Calculated properties

Compound  Functional  Maximum local magnetic moment [μ_B]  Magnetization [T]  Lowest energy among non-FM spin configurations, referenced to FM [meV per magnetic atom]  observed
perovskite YTiO3  r2SCAN+U  0.68  0.20  5  ordered moment = 0.753 μB (for Ti, the component along the 7.6 Å axis, at 2 K, by neutron diffraction, on a powder), saturation moment per atom = 0.166 μB (single crystal)